First-principles data

When rock-salt MgS is calculated with PBEsol, the compression modulus is 79 GPa. In experiments on it, the bulk modulus is 78.9 GPa.
When YC2 (P6/mmm) is calculated with PBEsol, the compression modulus is 213 GPa.
We ran PBE on B1 CsF and found that its compression modulus is 21 GPa. Experimentally, CsF (Fm-3m) has a bulk modulus of 25 GPa.
We ran PET-OMAD-S (machine-learned potential) on InBPSb (P3m1) and found that its compression modulus is 74 GPa.
We ran PBEsol on ordered Rb0.5Li0.5I (P4/mmm) and found that its compression modulus is 14 GPa.
When wurtzite ZnS (P6_3mc) is calculated with PET-OMAD-S (machine-learned potential), the compression modulus is 75 GPa. Experiment gives it a bulk modulus of 76.4 GPa (single crystal).
We ran PBEsol on RhNiTi2 (P4/mmm) and found that its compression modulus is 192 GPa.
When LaYCu2O4 (P2/m) is calculated with PBEsol (remark: doubtful: it relaxed to a cell whose proportions differ from the given one's by over 8%), the compression modulus is 119 GPa.
When MoCo2Al (P4/mmm) is calculated with r2SCAN, the compression modulus is 238 GPa.
We ran r2SCAN on RuWMo2 (Fm-3m) and found that its compression modulus is 290 GPa.
When WVN2 (P-6m2) is calculated with PBEsol, the compression modulus is 377 GPa.
We ran PBEsol on Hf4CN3 (Pm-3m) and found that its compression modulus is 283 GPa.
When rock-salt HgS (Fm-3m) is calculated with PBEsol, the compression modulus is 82 GPa. In the lab, HgS (α (cinnabar), P3121) shows a bulk modulus of 19.4 GPa (298 K).
We ran r2SCAN on Ti2NbC2N (I4mm) and found that its compression modulus is 288 GPa.
We ran PET-OMat-S (machine-learned potential) on MoTaW2 (P4/mmm) and found that its compression modulus is 257 GPa.
When rock-salt LiCl is calculated with LDA, the compression modulus is 41 GPa. In the lab, it shows a bulk modulus of 29.8 GPa.
When hcp Tc (P6_3/mmc) is calculated with PBEsol, the compression modulus is 330 GPa. Measurements on it find a bulk modulus of 281 GPa (hcp, polycrystal, 298 K).
When NbAlC2 (P3m1) is calculated with PBEsol, the compression modulus is 191 GPa.
When half-Heusler LuNiSb (F-43m) is calculated with PET-OMAD-S (machine-learned potential), the compression modulus is 107 GPa.
We ran PBEsol on CaZn2As2 (P-3m1) and found that its compression modulus is 64 GPa.
When B2AlP2Sb (P3m1) is calculated with PBEsol, the compression modulus is 107 GPa.
We ran PBEsol on WVGe2Si2 (P4/mmm) and found that its compression modulus is 187 GPa.
When NbZr2CN2 (I4mm) is calculated with MACE-MPA-0 (machine-learned potential), the compression modulus is 264 GPa.
We ran PBEsol on L12 Ag3Mg (Pm-3m) and found that its compression modulus is 95 GPa.